Calculations on YAB (Al₃B₄O₁₂Y) with vdW-DF2 yield a second-order elastic constant C33 of 249 GPa, a second-order elastic constant C44 of 68.7 GPa and a second-order elastic constant C66 of 95.4 GPa. Measurements on it find a C33 of 270.9 GPa (295 K, ultrasonic pulse-echo) and a C44 of 74.9 GPa (295 K, ultrasonic pulse-echo). Calculations on hcp Ho (P63/mmc) with PBE+D3 yield a second-order elastic constant C33 of 91.1 GPa, a second-order elastic constant C44 of 28.0 GPa and a second-order elastic constant C66 of 28.1 GPa. Experimentally, it has a C33 of 79.6 GPa (295 K, measured values compiled by Hearmon) and a C44 of 25.9 GPa (295 K, measured values compiled by Hearmon). Calculations on KF (Fm-3m) with revPBE yield a second-order elastic constant C33 of 44.4 GPa, a second-order elastic constant C44 of 13.3 GPa and a second-order elastic constant C66 of 13.3 GPa. Experiment gives it a C44 of 12.52 GPa (single crystal, 300 K). Calculations on rutile MnF2 (P42/mnm) with r²SCAN+D3 (remark: D3 may have made this false) yield a second-order elastic constant C33 of 172 GPa, a second-order elastic constant C44 of 28.1 GPa and a second-order elastic constant C66 of 74.4 GPa. As measured, MnF2 (P42/mnm) has a C33 of 165.3 GPa (295 K, average of earlier room-temperature measurements), a C44 of 31.85 GPa (rutile, single crystal, 300 K, ultrasonic velocity) and a C66 of 69.7 GPa (295 K, average of earlier room-temperature measurements). Calculations on Bi12TiO20 (I23) with DFT (PBE) yield a second-order elastic constant C33 of 102 GPa, a second-order elastic constant C44 of 19.5 GPa and a second-order elastic constant C66 of 19.5 GPa. In experiments on it, the C44 is 25 GPa (295 K, piezoelectric resonance). With r²SCANh, we obtain for rock-salt ClLi (No. 225) a second-order elastic constant C33 of 60.9 GPa, a second-order elastic constant C44 of 27.7 GPa and a second-order elastic constant C66 of 27.7 GPa. Experiment gives it a C44 of 24.6 GPa (single crystal, 300 K). With DFT (PBEsol), we obtain for orthorhombic CuFe₂S₃ (remark: it relaxed far from the starting structure) a second-order elastic constant C33 of 124 GPa, a second-order elastic constant C44 of 34.5 GPa and a second-order elastic constant C66 of 29.1 GPa. With optB86b-vdW, we obtain for chalcopyrite AgGaS₂ a second-order elastic constant C33 of 75.0 GPa, a second-order elastic constant C44 of 18.1 GPa and a second-order elastic constant C66 of 31.3 GPa. In experiments on it, the C33 is 75.8 GPa (chalcopyrite, Brillouin scattering), the C44 is 24.1 GPa (chalcopyrite, Brillouin scattering) and the C66 is 30.8 GPa (chalcopyrite, Brillouin scattering). Calculations on antifluorite Mg₂Si with PBE0 yield a second-order elastic constant C33 of 128 GPa, a second-order elastic constant C44 of 49.7 GPa and a second-order elastic constant C66 of 49.7 GPa. Experiment gives it a C44 of 46.4 GPa (sound velocities). With revPBE+D3, we obtain for IrNb (No. 123) a second-order elastic constant C33 of 487 GPa, a second-order elastic constant C44 of 162 GPa and a second-order elastic constant C66 of 57.3 GPa. With r²SCAN+D3, we obtain for CsMnBr3 (P63/mmc) a second-order elastic constant C33 of 44.5 GPa, a second-order elastic constant C44 of 4.2 GPa and a second-order elastic constant C66 of 10.5 GPa. In the lab, it shows a C33 of 39.3 GPa (single crystal, 298 K, ultrasonic phase comparison) and a C44 of 2.9 GPa (single crystal, 298 K, ultrasonic phase comparison). With RPBE, we obtain for GdVO4 (I41/amd) a second-order elastic constant C33 of 264 GPa, a second-order elastic constant C44 of 40.0 GPa and a second-order elastic constant C66 of 15.9 GPa. Calculations on CeIn₅Rh (No. 123) with DFT-LDA yield a second-order elastic constant C33 of 148 GPa, a second-order elastic constant C44 of 51.6 GPa and a second-order elastic constant C66 of 43.0 GPa. In experiments on CeIn5Rh (P4/mmm), the C33 is 141.4 GPa (tetragonal HoCoGa5 type, single crystal, 300 K, resonant ultrasound spectroscopy), the C44 is 43.4 GPa (tetragonal HoCoGa5 type, single crystal, 300 K, resonant ultrasound spectroscopy) and the C66 is 41.8 GPa (tetragonal HoCoGa5 type, single crystal, 300 K, resonant ultrasound spectroscopy). Calculations on hematite (Fe₂O₃) with DFT-LDA yield a second-order elastic constant C33 of 424 GPa, a second-order elastic constant C44 of 172 GPa and a second-order elastic constant C66 of 121 GPa. Experimentally, it has a C33 of 299.2 GPa (single crystal, 298 K, ultrasonic), a C44 of 85.69 GPa (hematite, single crystal, 298 K) and a C66 of 93.5 GPa (hematite, single crystal). With HSE06 hybrid DFT, we obtain for YAl2 (Fd-3m) a second-order elastic constant C33 of 187 GPa, a second-order elastic constant C44 of 61.3 GPa and a second-order elastic constant C66 of 61.3 GPa. Calculations on hcp Tm with r2SCAN meta-GGA yield a second-order elastic constant C33 of 90.0 GPa, a second-order elastic constant C44 of 33.1 GPa and a second-order elastic constant C66 of 30.7 GPa. Experiment gives it a C33 of 81.5 GPa (ultrasonic velocities at room temperature) and a C44 of 28.2 GPa (ultrasonic velocities at room temperature).